| formula | symmetry | case | method | remark | net magnetic moment [μB/atom] | experimental value |
|---|---|---|---|---|---|---|
| hexagonal MoVP₂F₂ | P6̄m2 | - | LAK | - | 0.10 | - |
| PdCoNi | P-6m2 | - | revTPSS | - | 1.00 | - |
| CoBC | P-6m2 | at 6 GPa | PBE | - | 0.54 | - |
| ReTiS2Se2 | P3m1 | - | PW91 | - | 0.14 | - |
| tetragonal Ca₂RuSnO₆ | I4/m | - | PBE | not the ground state | 0.20 | - |
| trigonal ZnMnTe₂ | P3̄m1 | - | LDA | not the ground state | 1.16 | - |
| cubic cesium hexachlororuthenate | Fm3̄m | - | PBEsol | - | 0.22 | - |
| isoferroplatinum (Pt₃Fe) | - | - | PBE | - | 1.08 | Pt3Fe (disordered, Fm-3m): saturation moment per atom 1 μB (disordered by plastic deformation, 24.9 at.% Fe) |
| spinel cadmium dichromium tetraoxide | - | (001)-layered antiferromagnetic order | SCAN | - | 0.00 | - |
| rhombohedral bismuth nickel oxide | R3c | ferromagnetic configuration | RPBE | doubtful | 0.18 | - |
| Cu2Cr2PAs | P4mm | +1.8% shear strain between [110] and [001] | LDA | - | 0.03 | - |
| monoclinic Hf₃VO₈ | C2/m | - | HSE03 | - | 0.08 | - |
| tetragonal Pb₂FeNbO₆ | P4/mmm | (100)-plane biaxial strain: -0.5% | PBE | - | 0.40 | - |
| orthorhombic Nb₂VN₃ | Immm | - | PBE | - | 0.17 | - |
| orthorhombic CoNiF₄ | Cmmm | (001)-plane biaxial strain: +3.6% | PBE0 | - | 0.17 | - |
| monoclinic RuCo₅ | P2/m | - | LDA | - | 1.24 | - |
| tetragonal Fe₂Co₂N | P4/mmm | - | PBE | - | 1.60 | - |
| Fe2PtPdNi4 | Amm2 | - | PBEsol | - | 1.16 | - |
| cattierite (cobalt disulphide) | - | - | PBEsol | doubtful | 0.28 | saturation moment per atom 0.3 μB (cubic pyrite) |
| orthorhombic neodymium borate | Pnma | pressure: 3 GPa | r2SCAN | - | 0.60 | - |
| orthorhombic vanadium(III) oxide chloride | Pmmn | (001)-plane biaxial strain: -2.4%, cell clamped out of plane | r²SCAN+D3(BJ) | - | 0.67 | - |
| K4CoO3 | Cc | - | r2SCAN | - | 0.38 | - |
| Fe3PtCo4 | P4/mmm | - | PBEsol | - | 1.90 | - |
| cubic Mn₃SnC | Pm3̄m | (001)-plane biaxial strain: +2%, cell clamped out of plane | LDA | - | 0.69 | unstrained Mn3SnC (perovskite, Pm-3m): saturation moment per atom 0.42 μB (ferromagnetic, per Mn atom) |